Simulation summary

HgSe in Pmn21, (110) surface, 7.8 Å film / DFT-LDA (remark: doubtful: it includes the strain energy of another functional's geometry) / surface energy: 0.14 J/m^2
(001) HfCoSi2 surface in Cmcm, orthorhombic, t_film = 7.8 Å / HSEsol / theoretical band gap: 0.00 eV
PtIn2, (101) slab, thickness ~11 Å, Ga replacing the outermost In atoms / rev-vdW-DF2 (remark: doubtful) / density of states within about 0.2 eV of the Fermi energy: 0.464 states/eV per atom
NbW2S4Te2 in Cm, monoclinic, freestanding sheet, number of layers: 1 / r²SCAN+rVV10 / density of states within about 0.2 eV of the Fermi energy: 0.351 states/eV per atom
Y6Ni6AlGa2 in Immm, orthorhombic / BEEF-vdW (remark: doubtful: it includes the strain energy of another functional's geometry) / ΔH_mix relative to Y2Ni2Ga (Immm) and Y2Ni2Al (Immm): -0.434 meV atom⁻¹
(100) Cs2TlVSe4 surface in I-42m, tetragonal, t_film = 4.2 Å / MACE-MPA-0 (machine-learned potential) / surface energy: 0.21 J/m^2
(100) CeNi2P2 surface in I4/mmm, tetragonal, t_film = 5.8 Å / hybrid DFT (HSE06) (remark: doubtful) / WF: 3.61 eV
Mg2CuAlSe4 in I-42m / evGW0@r²SCAN / theoretical widest band gap in the vicinity of the Fermi level: 2.529 eV / theoretical E_gap (HOMO-LUMO): 2.529 eV
ZrTi6Ge4 in R-3m, (0001) surface, 21.1 Å film / WC (remark: doubtful: it includes the strain energy of another functional's geometry) / surface energy: 1.96 J/m^2
beta-Y2Si2O7 in C2/m, B substituting for Si, 1 in 6 / PBEsol+U / net μ_spin per cell: 1 μ_B / largest on-site spin moment: 0.529 μ_B
VRhSb in F-43m, cubic, neutral Rh-site vacancy (v_Rh), 24-atom simulation cell / DFT (PBEsol) / density of states within about 0.4 eV of the Fermi energy: 0.797 states/eV per atom / spin polarization P close to the Fermi level: 69.42 % / net μ_spin per cell: 8.996 μ_B / largest on-site spin moment: 1.885 μ_B
(100) YAg2GaAl surface in P4/nmm, tetragonal, t_film = 6.2 Å / optB88-vdW (remark: doubtful: it includes the strain energy of another functional's geometry) / surface energy: 1.33 J/m^2
(010) BiGaSe3 surface in P21/m, monoclinic, t_film = 7.8 Å / DFT-LDA (remark: doubtful: it includes the strain energy of another functional's geometry) / surface energy: 0.33 J/m^2
La2C2O in C2/c, monoclinic / DFT (r2SCAN) / bulk modulus B: 78 GPa
ordered KLiS0.5Se0.5 in P4mm, tetragonal, substitutional N on the S site (N_S), 1/4 substitution / hybrid DFT (HSE06) / theoretical widest band gap in the vicinity of the Fermi level: 2.013 eV / theoretical E_gap (HOMO-LUMO): 2.013 eV / net μ_spin per cell: 1 μ_B / largest on-site spin moment: 0.709 μ_B
Cr3CoTe8 in C2/m, monoclinic, freestanding sheet, number of layers: 1 / DFT-LDA / density of states within about 0.2 eV of the Fermi energy: 0.711 states/eV per atom / spin polarization P close to the Fermi level: 47.95 % / largest on-site spin moment: 2.696 μ_B
rock-salt CeSb / PBEsol+SOC / density of states within about 0.2 eV of the Fermi energy: 4.656 states/eV per atom / largest on-site spin moment: 0.636 μ_B / magnitude of the largest atomic orbital magnetic moment: 0.731 μ_B [experimental value: ordered moment 2 μB (magnetically ordered phases, for Ce, quoted from earlier experiments)]
(110) ordered Mg0.5Zn0.5Te surface in I-42d, tetragonal, t_film = 11.1 Å / hybrid DFT (HSE06) / EA: 3.08 eV
V2MoAl in P42/mmc, tetragonal / optB88-vdW / density of states within about 0.4 eV of the Fermi energy: 1.213 states/eV per atom
(110) Ba2Cd surface in I4/mmm, tetragonal, t_film = 17.8 Å / HISS / WF: 2.53 eV
Sn2GeS2Se4 in C2/m, monoclinic, freestanding sheet, number of layers: 1 / r²SCAN+D3(BJ)-ATM / E_vac − E_VBM: 6.21 eV
VPdS2 in P-6m2, hexagonal / DFT (PBEsol) (remark: without LO-TO splitting) / highest Γ-point phonon frequency: 541 1/cm
(100) Hf4Rh3Zn surface in I4/mmm, tetragonal, t_film = 4.6 Å / hybrid DFT (HSE06) (remark: doubtful: it includes the strain energy of another functional's geometry) / surface energy: 1.57 J/m^2
Y6PtTe3S2 in C2/m, monoclinic, substitutional Se on the Te site (Se_Te) (site 1 of 2), 1/12 substitution / DFT (PBEsol) / ΔE_sub: -0.81 eV